First-principles data

Within r2SCAN+rVV10, Tl2SnS3 (C2/m) is found to have a V/N of 27.1 Å3/atom. When it is measured, the volume is 27.15 Å³/atom (diffraction). PrInSn2 (P4/mmm) was studied in DFT-r2SCAN (remark: 4f moments left out), where its magnetization M equals 0.00 μ_B/atom. CaPt2Ge2 (I4/mmm) was studied in DFT-r2SCAN, where its magnetization M equals 0.00 μ_B/atom. BaSrAs2 (P63/mmc) was studied in r2SCAN+rVV10 with independent particles and r2SCAN+rVV10's gap, at long wavelengths, where its long-wavelength birefringence in the independent-particle approximation equals 0.514 and its static refractive index in the independent-particle approximation equals 3.08.